Mg4CuZn, (100) film, about 13 Å thick, with In for the outermost Mg by PBEsol+D3(BJ) → density of states within about 0.2 eV of the Fermi level 0.393 states/eV per atom
Ta4Nb4Pb (Imm2) by AM05 (remark: doubtful: it includes the strain energy of another functional's geometry) → energy of mixing from Nb8Pb and Ta8Pb in the I4/mmm structure -3.553 meV/atom
Ta2Nb4CN5 (C2/m, monoclinic), C_{N}^{0} (next to 5 Nb and 1 Ta), periodic cell with 36 atoms by DFT (r2SCAN) → density of states within about 0.4 eV of the Fermi level 0.293 states/eV per atom
HfRuFeGa (F-43m, cubic), Va_{Fe}^{0}, periodic cell with 32 atoms by PBEsol+DMFT → largest lasting moment of a d shell in the paramagnet 1.729 μB, largest instantaneous moment of a d shell 2.228 μB
Mg2IrZn2 (C2/c) by hybrid DFT (HSE06) (remark: doubtful: it includes the strain energy of another functional's geometry) → formation energy -0.30 eV per atom
GaBAs2 (P3m1, trigonal), Se_{As} (site 3 of 6), 1 in every 24 substituted by DFT (PBEsol) (remark: doubtful: the moment doesn't fit the electron count, so bands are partly filled on this k-mesh) → net spin moment of the cell 0.556 μB, largest spin moment on one atom 0.055 μB
SrPdAs (Cmcm) by vdW-DF (remark: doubtful) → density of states within about 0.4 eV of the Fermi level 0.592 states/eV per atom
LaCuIn3 (Fmm2) by hybrid DFT (HSE06) → volume 24.1 Å³ per atom
BaMgAuAg (R3m), (11-20) surface, 9.5 Å film by r2SCAN+SOC (remark: doubtful: it includes the strain energy of another functional's geometry) → surface energy 0.69 J/m²
TiNiAl2(001) (Cmcm, orthorhombic), slab thickness = 15.6 Å by hybrid DFT (HSE06) → work function 3.97 eV
columbite TiO2(110), slab thickness = 3.5 Å by DFT (r2SCAN) → calculated smallest direct gap 3.702 eV [experiment: bulk TiO2 (anatase, I41/amd): smallest direct gap = 3.98 eV (experiment quoted from earlier work)]
BaFeSi3(100) (I4mm, tetragonal), slab thickness = 10.6 Å by DFT (r2SCAN) → net magnetic moment 0.36 μB per atom
gamma-MoC, Ca_{Mo}, 1 in every 18 substituted by r2SCAN+SOC → substitution energy 5.12 eV
W3MoSe3Te5 (Cm, monoclinic), Nb_{W} (site 2 of 3), 1 in every 6 substituted by r2SCAN+rVV10 → lattice constant a 28.26 Å, lattice constant b 3.471 Å, lattice constant c 6.009 Å, mean distance from the doped site to its 6 nearest neighbours 2.702 Å, change in volume per atom 0.439 %
Ti4InC2P (P-6m2), (11-20) surface, 4.7 Å film by DFT (r2SCAN) → mean distance to the nearest neighbour 2.200 Å, distance between the film's outermost nuclei 3.765 Å, shortest distance between two atoms 1.980 Å
Zn3HgSe4 (Cm, monoclinic) by MACE-MPA-0 (machine-learned potential) → formation energy -0.58 eV per atom
Ta5W2(0001) (R-3m, rhombohedral), slab thickness = 13.0 Å by r2SCAN+rVV10 → density of states within about 0.2 eV of the Fermi level 1.111 states/eV per atom
AlB2 (P6/mmm), Mn substituting for Al, 1 in 24 by PBEsol+DMFT → largest lasting moment of a d shell in the paramagnet 1.915 μB, largest instantaneous moment of a d shell 2.593 μB
ScAlGe(100) (P4/nmm, tetragonal), slab thickness = 15.4 Å by HISS → calculated band gap 0.00 eV
Cu2TlInTe4 (C2, monoclinic) by hybrid DFT (HSE06) (remark: doubtful: it includes the strain energy of another functional's geometry) → energy of mixing from CuInTe2 and CuTlTe2 in the I-42d structure 0.655 meV/atom
TiGeO4(001) (P2_1/c, monoclinic), slab thickness = 4.9 Å by PBEsol+U → electron affinity 4.21 eV
La3Cu2BiO8 (P4mm) by r2SCAN+rVV10 (remark: doubtful: the average over energy may be far from the value at the Fermi level itself, and can even change the other way) → density of states within about 0.4 eV of the Fermi level 0.171 states/eV per atom
Zr4FeCo (I422, tetragonal), Co_{Fe}^{0}, supercell size: 24 atoms, reference: pure elements by DFT (r2SCAN) → formation energy -0.61 eV
HfRh2Ga (I4/mmm) by DFT (PBEsol) → density of states within about 0.4 eV of the Fermi level 0.286 states/eV per atom